Calculated properties

Zr$_{4}$CN$_{3}$ in Cmmm | HSE06 | computed band gap 0.00 eV
cubic BAs in F-43m, +3% uniaxial strain along [001], other dimensions held | LDA | computed band gap 0.92 eV; vs experiment: unstrained BAs (cubic (zinc blende), F-43m): band gap = 1.82 eV (single crystal, 300 K, UV-visible absorption)
Cd4ZnSTe4 in R3m | HSE06 | computed band gap 1.17 eV
MgPtNiZn intermetallic in I$\bar{4}$m2 | HSE12 | computed band gap 0.00 eV
B20 CoSi in P213 | LDA | computed band gap 0.00 eV
ordered K$_{0.5}$Na$_{0.5}$Mg$_{0.25}$Zn$_{0.75}$P in Fmm2, +3% axial strain along [100] at fixed cross-section | HSE06 | computed band gap 1.50 eV
Rb$_{2}$ThAu$_{2}$Se$_{4}$ (rubidium thorium gold selenide) in C2/m | HSE06 | computed band gap 1.63 eV
NiLuZn intermetallic in P$\bar{6}$2m | HISS | computed band gap 0.00 eV
KTaO$_{2}$ (potassium tantalum oxide) in P6$_{3}$/mmc | HSE06 | computed band gap 1.99 eV
ordered SrGa$_{0.5}$Al$_{3.5}$ in P$\bar{4}$m2 | mBEEF | computed band gap 0.00 eV
chalcopyrite ZnSiSb$_{2}$, (100) biaxial strain, ε = +0.5% | DD-RSH-CAM | computed band gap 1.06 eV
ordered Hf$_{2.5}$Zr$_{0.5}$GaN in Amm2 | vdW-DF3-opt1 | computed band gap 0.00 eV